Calculated properties

PBEsol predicts that barium lanthanum scandium oxide (BaLaScO4) [I4mm, no. 107] has a lattice parameter a of 4.049 Å, a unit cell dimension c of 12.81 Å, a calculated density of 6.093 g cm⁻³ and a ⟨dNN⟩ of 2.179 Å.
revPBE predicts that ordered Ta0.75Nb0.25C [Pmmm, no. 47] has a calculated band gap of 0.00 eV.
PBEsol predicts that 3C-SiC (+1.5% biaxial strain in the (001) plane, other dimensions held) has a harmonic average of the effective mass of holes over crystal directions of 0.539 m_0, an E_strain of 7.342 meV atom⁻¹ and a mean in-plane stress σ∥ (positive = tensile) of 7.432 GPa. When unstrained SiC (3C, F-43m) is measured, the hole mass is 0.45 m_e.
PW91 gives rutile MnO2 (+2.4% biaxial strain in the (001) plane) a magnetic moment of 0.00 μB per atom.
PET-MAD-S 1.6 (machine-learned potential) predicts that tungsten oxide (WO3) [P4/nmm, no. 129] (remark: without LO-TO splitting) has a highest Γ-point phonon frequency of 1019 1/cm.
PBE gives WGeSi2O8 [Pmmm, no. 47] an average DOS within approximately ±0.4 eV of the Fermi level of 0.217 states/eV per atom.
optB88-vdW predicts that ordered InSe0.25S0.75 [P-6m2, no. 187] has a calculated band gap of 0.61 eV.
PBEsol predicts that lanthanum palladium antimonide (LaPd2Sb2) [P4/nmm, no. 129] (+2.25% shear strain between [110] and [001]) has a calculated band gap of 0.00 eV. Experiment gives unstrained LaPd2Sb2 (P4/nmm) a band gap of 0 eV (a metal, no gap).
SevenNet-0+D3(BJ) (machine-learned potential) gives indium aluminum oxide (InAlO3) [R3m, no. 160] a volume per atom of 11.1 Å³ per atom.
MACE-MPA-0 (machine-learned potential) predicts that tantalum titanium vanadium carbide (Ta2TiVC4) [P2/m, no. 10] has an isotropic shear modulus μ (Hill approximation) of 205.9 GPa and a modulus of elasticity (Hill average) of 508.6 GPa.
PET-OMat-S (machine-learned potential) predicts that Sr2ZrTaO6 [P4/mmm] has an elastic constant C44 of 51.17 GPa.
AM05 gives Be12Pt [I4/mmm] (+2.25% uniaxial strain along [001]) an average DOS within approximately ±0.4 eV of the Fermi level of 0.153 states/eV per atom, an E_strain of 4.037 meV atom⁻¹ and a uniaxial stress (+ tensile, − compressive) of 6.762 GPa.
PET-OMAD-S (machine-learned potential) predicts that a 2D slab of tantalum tin telluride (TaSnTe4) (+2% biaxial strain in its plane) has an E_strain of 5.326 meV atom⁻¹ and an average in-plane stress σ2D (+ tensile, − compressive) of 0.910 N/m.
PBE predicts that aluminum gallium nitride (AlGa2N3) [Imm2, no. 44] (+1.5% biaxial strain in the (001) plane) has a calculated band gap of 2.38 eV. In the lab, AlGa2N3 (alloy, P63mc) shows a band gap of 4.09 eV (film, photoluminescence peak).
LDA gives HgBa2CuO4 [P4/mmm] (-3% biaxial strain in the (001) plane) an average DOS within approximately ±0.2 eV of the Fermi level of 0.143 states/eV per atom, an E_strain of 19.82 meV atom⁻¹ and a mean in-plane stress σ∥ (positive = tensile) of -6.293 GPa.
PET-OMat-S (machine-learned potential) predicts that IrNi3GeSi3 [Pm, no. 6] has a heat of formation of -0.48 eV atom⁻¹.
SCAN predicts that In7P5As2 [Imm2, no. 44] (Imm2 order with 48% unlike pairs) (remark: doubtful: it includes the strain energy of another functional's geometry) has an energy relative to the Imm2 ordering with 29% unlike pairs of -0.263 meV atom⁻¹.
PBEsol gives indium gallium aluminum nitride (InGa3Al2N6) [Cm, no. 8] (+2% biaxial strain in the (001) plane) (remark: doubtful) a harmonic average of the effective mass of holes over crystal directions of 0.582 m_0.
LDA gives α-Sn an average DOS within approximately ±0.2 eV of the Fermi level of 0.063 states/eV per atom.
PBEsol predicts that AgLiSb2F12 [R-3m, no. 166] (at 10 GPa) has a calculated min. direct gap of 1.610 eV.
PBEsol predicts that fluorite-type AuAl2 (+0.75% uniaxial strain along [001]) has a calculated band gap of 0.00 eV. Measurements on unstrained AuAl2 (Fm-3m) find a band gap of 0 eV (a metal, no gap).
PBE+U predicts that lithium neodymium nickel oxide (LiNdNi6O8) [Pmm2, no. 25] has a heat of formation of -1.35 eV atom⁻¹.
MACE-MPA-0 (machine-learned potential) predicts that intermetallic CrFePt3Ni3 [P-4m2, no. 115] (remark: without LO-TO splitting) has a highest Γ-point phonon frequency of 239 1/cm.
MACE-MPA-0 (machine-learned potential) gives Ba2SnPbO6 [P4/mmm] a wavenumber of the lowest-lying optical phonon at the Brillouin zone centre (negative if imaginary) of 69.21 1/cm.